Calculated properties

C2HCl5 [Pnma, no. 62], external pressure of 1.5 GPa; rVV10; directionally averaged hole effective mass (harmonic mean) 2.491 mₑ
MgGa2Te4 [Ama2]; AM05 (remark: doubtful: it includes the strain energy of another functional's geometry); ΔE relative to the I-42m configuration 11.36 meV/atom
Ga4Al3Sb4As3 [R3m]; HSE06 hybrid DFT; calculated VBM–CBM gap 0.39 eV
Ag4Sn [C2/m], +1.2% biaxial strain in the (100) plane; DFT (PBEsol); strain-induced change in total energy 1.444 meV/atom; average in-plane normal stress (+ tensile, − compressive) 1.003 GPa
SnSSe [P63mc, no. 186], biaxially strained by +3% in the (0001) plane; HSE06 hybrid DFT; calculated VBM–CBM gap 1.24 eV [experiment: SnSSe (alloy, P-3m1): band gap = 1.59 eV (nanostructure, diffuse reflectance)]
CaTaNbFe3 [I4/mmm], on the lattice of CaTaNbRu3; r2SCAN meta-GGA; total magnetic moment per atom 0.75 μ_B/atom
Ir-Ni compound Ir7Ni2 [P-31m, no. 162], constrained to the Co7Ni2 lattice; HISS; calculated VBM–CBM gap 0.00 eV
zinc arsenide Zn3As2 [P-3m1, no. 164]; DFT-LDA; DOS near EF (about ±0.2 eV) 0.230 states/eV per atom
zinc oxide ZnO [P3m1, no. 156], +2.4% [11-20] uniaxial strain, lateral dimensions fixed; r2SCAN meta-GGA; electron band mass 0.18 mₑ [experiment: unstrained ZnO (P63mc): electron mass = 0.27 m_e (mean value)]
lanthanum manganese platinum arsenide La2MnPt3As4 [P-4m2, no. 115], spin-restricted; DFT (PBEsol); atomic volume 18.6 Å^3/atom
MgCdS2 [Pmn21]; HSE06 hybrid DFT; atomic volume 24.0 Å^3/atom
BaMg2P2O8 [P-3, no. 147]; rSCAN; electron band mass 0.52 mₑ
Ta-V-Cr-Rh compound Ta2V2CrRh [P2/m, no. 10]; r²SCAN+rVV10; calculated VBM–CBM gap 0.00 eV
Ti2ZrGeO8 [I-42m, no. 121]; DFT (PBEsol); formation energy per atom -2.86 eV atom⁻¹
CaAsO3 [R-3, no. 148]; Hartree-Fock; absorption edge at α = 10 μm⁻¹ 10.13 eV; reflectance at 589 nm 8.123 %; refractive index at a wavelength of 589 nm 1.797; extinction coefficient κ (λ = 589 nm) 0.000; refractive index at a wavelength of 193 nm 1.922; extinction coefficient κ (λ = 193 nm) 0.000
W-Cu compound WCu8 [I4/mmm, no. 139]; DFT (PBEsol); DOS near EF (about ±0.2 eV) 0.466 states/eV per atom
PbGe3C2 [P3m1], -1.5% biaxial strain in the (11-20) plane; r2SCAN meta-GGA; out-of-plane strain normal to (11-20) 0.889 %
theta-Al2O3 [C2/m], +1.12% shear strain between [100] and [010]; WC (remark: doubtful: the differences between the cells may be largely numerical noise or rounding); electron band mass 0.38 mₑ
Ca2FeRu3Si2P2 [Ima2, no. 46]; DFT (PBEsol); atomic volume 15.6 Å^3/atom
zirconium nitride Zr4N3 [R3m, no. 160], biaxially strained by -1.6% in the (0001) plane; r2SCAN meta-GGA; strain-induced change in total energy 9.413 meV/atom; average in-plane normal stress (+ tensile, − compressive) -7.093 GPa
BaZnCd6 [P4/mmm]; DFT (PBEsol); atomic volume 24.7 Å^3/atom
NbRu2Ni [P4/mmm]; OFR2; calculated VBM–CBM gap 0.00 eV
Sr-Pt-Pb compound SrPtPb [P213, no. 198]; r2SCAN meta-GGA; DOS near EF (about ±0.4 eV) 0.475 states/eV per atom
Ge2Bi2S5 [Cm, no. 8]; MACE-MPA-0 (machine-learned potential); formation energy per atom -0.27 eV atom⁻¹
Ga5PAs4 [Imm2], +1.5% biaxial strain in the (001) plane; GFN1-xTB (tight binding); strain-induced change in total energy 2.773 meV/atom; average in-plane normal stress (+ tensile, − compressive) 1.232 GPa
lanthanum copper antimonide La3Cu3Sb4 [I-43d, no. 220], +1.5% equibiaxial strain in (110), other strain components zero; HSE06 hybrid DFT; absorption edge at α = 10 μm⁻¹ 1.392 eV; reflectance at 589 nm 51.88 %; refractive index at a wavelength of 589 nm 4.451; extinction coefficient κ (λ = 589 nm) 2.698; refractive index at a wavelength of 193 nm 1.205; extinction coefficient κ (λ = 193 nm) 2.143
Pt-Ni-Ag-Co compound Pt2NiAgCo8 [P2/m, no. 10]; HSE06 hybrid DFT; DOS near EF (about ±0.4 eV) 0.270 states/eV per atom; spin polarization P close to the Fermi level -41.10 %; largest on-site spin moment 2.294 μB
molybdenum vanadium telluride Mo3VTe8 [Pmm2, no. 25]; vdW-DF2; atomic volume 29.7 Å^3/atom
Ta3MoC4 [R-3m]; DFT (PBEsol); bulk modulus K 347 GPa
potassium barium bismuth oxide KBa2BiO5 [Immm, no. 71]; SG4; frequency of the lowest Γ-point optical mode (negative values denote imaginary frequencies) -25.43 1/cm; average ε∞ 4.313; long-wavelength index of refraction (isotropic average) 2.077
beryllium tin lead antimonide Be2SnPbSb4 [I-4, no. 82]; optPBE-vdW; DOS near EF (about ±0.2 eV) 0.107 states/eV per atom
stannite Cu2ZnGeTe4, biaxially strained by +0.5% in the (110) plane; DFT (PBEsol); atomic volume 26.9 Å^3/atom